{"compound": "AcAu2", "space_group": "P6/mmm", "method": "anisotropic Eliashberg theory in PBEsol", "Tc obtained by solving the anisotropic Eliashberg equations [K]": 0.2}
{"compound": "hexagonal Sr-Pd-Ag compound Sr₂Pd₃Ag", "space_group": "P6₃/mmc, no. 194", "method": "anisotropic Eliashberg theory in PBEsol", "Tc obtained by solving the anisotropic Eliashberg equations [K]": 0.0}
{"compound": "AlB2-type yttrium diboride", "method": "anisotropic Eliashberg theory in PBEsol", "Tc obtained by solving the anisotropic Eliashberg equations [K]": 0.6}
{"compound": "La3Lu", "space_group": "I4/mmm", "method": "anisotropic Eliashberg theory in PBEsol", "Tc obtained by solving the anisotropic Eliashberg equations [K]": 7.9}
{"compound": "cubic Li-Tl-In compound Li₂TlIn", "space_group": "Fm3̄m, no. 225", "method": "anisotropic Eliashberg theory in PBEsol", "Tc obtained by solving the anisotropic Eliashberg equations [K]": 2.1}
{"compound": "tetragonal yttrium beryllium germanide (Y₂BeGe₂)", "space_group": "P4/mbm, no. 127", "method": "anisotropic Eliashberg theory in PBEsol", "Tc obtained by solving the anisotropic Eliashberg equations [K]": 0.2}
{"compound": "CuS2", "space_group": "Pa-3", "lab value": "superconducting temperature = 1.5 K (by resistivity and heat capacity, on a single crystal)", "method": "anisotropic Eliashberg theory in PBEsol", "Tc obtained by solving the anisotropic Eliashberg equations [K]": 1.5}
{"compound": "cubic Sc-Cu-Al compound ScCu₂Al", "space_group": "Fm3̄m, no. 225", "method": "anisotropic Eliashberg theory in PBEsol", "Tc obtained by solving the anisotropic Eliashberg equations [K]": 0.0}
{"compound": "rhombohedral calcium titanium nitride (CaTi₄N₅)", "space_group": "R3̄m, no. 166", "method": "anisotropic Eliashberg theory in PBEsol", "Tc obtained by solving the anisotropic Eliashberg equations [K]": 8.0}
{"compound": "cubic Li-Lu-In compound LiLu₂In", "space_group": "Fm3̄m, no. 225", "method": "anisotropic Eliashberg theory in PBEsol", "Tc obtained by solving the anisotropic Eliashberg equations [K]": 0.0}
{"compound": "rhombohedral La-Th compound La₃Th₂", "space_group": "R3̄m, no. 166", "method": "anisotropic Eliashberg theory in PBEsol", "Tc obtained by solving the anisotropic Eliashberg equations [K]": 8.8}
{"compound": "hexagonal Ra-Ag-Au compound RaAgAu", "space_group": "P6₃/mmc, no. 194", "method": "anisotropic Eliashberg theory in PBEsol", "Tc obtained by solving the anisotropic Eliashberg equations [K]": 0.0}
{"compound": "Li2Al", "space_group": "Cmcm", "method": "anisotropic Eliashberg theory in PBEsol", "Tc obtained by solving the anisotropic Eliashberg equations [K]": 0.0}
{"compound": "B2 ScRu", "space_group": "Pm3̄m, no. 221", "method": "anisotropic Eliashberg theory in PBEsol", "Tc obtained by solving the anisotropic Eliashberg equations [K]": 0.5}
{"compound": "tetragonal lithium nitride (LiN)", "space_group": "I4̄m2, no. 119", "method": "anisotropic Eliashberg theory in PBEsol", "Tc obtained by solving the anisotropic Eliashberg equations [K]": 0.0}
{"compound": "orthorhombic hafnium titanium molybdenum boride (HfTiMoB₂)", "space_group": "Amm2, no. 38", "method": "anisotropic Eliashberg theory in PBEsol", "Tc obtained by solving the anisotropic Eliashberg equations [K]": 1.2}
{"compound": "Nb3Re3Si2B", "space_group": "P-62m", "method": "anisotropic Eliashberg theory in PBEsol", "Tc obtained by solving the anisotropic Eliashberg equations [K]": 5.5}
{"compound": "tetragonal lithium silver germanide (Li₂AgGe₂)", "space_group": "I4₁/amd, no. 141", "method": "anisotropic Eliashberg theory in PBEsol", "Tc obtained by solving the anisotropic Eliashberg equations [K]": 0.0}
{"compound": "rhombohedral Li-Ga compound Li₃Ga₄", "space_group": "R3m, no. 160", "method": "anisotropic Eliashberg theory in PBEsol", "Tc obtained by solving the anisotropic Eliashberg equations [K]": 0.2}
{"compound": "alpha-ditantalum carbide", "space_group": "P3̄m1, no. 164", "lab value": "superconducting temperature = 3.26 K", "method": "anisotropic Eliashberg theory in PBEsol", "Tc obtained by solving the anisotropic Eliashberg equations [K]": 0.0}
{"compound": "tetragonal In-Pb-Sn compound InPb₂Sn₂", "space_group": "I4/mmm, no. 139", "method": "anisotropic Eliashberg theory in PBEsol", "Tc obtained by solving the anisotropic Eliashberg equations [K]": 6.4}
{"compound": "L21 Cu₂ZrAl", "method": "anisotropic Eliashberg theory in PBEsol", "Tc obtained by solving the anisotropic Eliashberg equations [K]": 0.1}
{"compound": "cubic Li-Mg-Tl compound LiMg₂Tl", "space_group": "Fm3̄m, no. 225", "method": "anisotropic Eliashberg theory in PBEsol", "Tc obtained by solving the anisotropic Eliashberg equations [K]": 0.7}
{"compound": "tetragonal Ta-W compound Ta₂W", "space_group": "I4/mmm, no. 139", "method": "anisotropic Eliashberg theory in PBEsol", "Tc obtained by solving the anisotropic Eliashberg equations [K]": 1.7}